Calculated properties

PET-OMat-S (machine-learned potential) gives monoclinic MgV$_2$O$_6$ (magnesium metavanadate) (space group C2/m, #12) a V/N of 14.0 Å³/atom.

SevenNet-0 (machine-learned potential) gives tetragonal Mg$_5$Cd$_2$O$_7$ (space group I4/mmm, #139) a V/N of 11.1 Å³/atom.

As measured, TiN (Fm-3m) has a volume of 9.51 Å³/atom (diffraction). DFT (PBEsol) predicts that rock-salt titanium mononitride (space group Fm$\bar{3}$m, #225) has a V/N of 9.3 Å³/atom.

r2SCAN meta-GGA gives hexagonal HfWN$_2$ (space group P$\bar{6}$m2, #187) (-1.5% uniaxial strain along [1-100]) a V/N of 11.0 Å³/atom.

rVV10 gives orthorhombic InB$_3$N$_4$ (space group Imm2, #44) a V/N of 11.3 Å³/atom.

rev-vdW-DF2 predicts that trigonal PbSc$_4$Te$_7$ (space group P$\bar{3}$m1, #164) has a V/N of 30.6 Å³/atom.

As measured, HfSiO4 (I41/amd) has a volume of 10.73 Å³/atom (diffraction). SevenNet-0 (machine-learned potential) predicts that tetragonal HfSiO$_4$ (hafnium orthosilicate) (space group P$\bar{4}$2$_1$m, #113) has a V/N of 10.3 Å³/atom.

r2SCAN meta-GGA predicts that tetragonal Zr$_2$CN (space group P4/mmm, #123) has a V/N of 12.6 Å³/atom.

GFN1-xTB (tight binding) predicts that B3 aluminium phosphide has a V/N of 21.5 Å³/atom.

DFT-LDA predicts that orthorhombic Sn$_2$NTe (space group Pmm2, #25) has a V/N of 21.8 Å³/atom.

DFT (PBEsol) gives monoclinic Li$_3$Co$_2$VO$_6$ (space group C2/m, #12) a V/N of 8.2 Å³/atom.

GFN1-xTB (tight binding) predicts that W3MoSe12 (space group P4) (at 4 GPa) has a V/N of 24.0 Å³/atom.

r2SCAN meta-GGA predicts that orthorhombic Sr$_2$ZrTiO$_6$ (space group Pmm2, #25) (at 4 GPa) has a V/N of 13.0 Å³/atom.

PET-OMAD-S (machine-learned potential) predicts that tetragonal LaRh$_2$As$_2$ (space group P4/nmm, #129) (+1.5% biaxial strain in the (001) plane) has a V/N of 18.5 Å³/atom.

rSCAN predicts that rhombohedral GaBP$_2$ (space group R3m, #160) has a V/N of 16.0 Å³/atom.

Experimentally, unstrained PtSe2 (P-3m1) has a volume of 20.18 Å³/atom (diffraction). rev-vdW-DF2 gives CdI2-type platinum(IV) selenide (-2% uniaxial strain along [0001]) a V/N of 20.8 Å³/atom.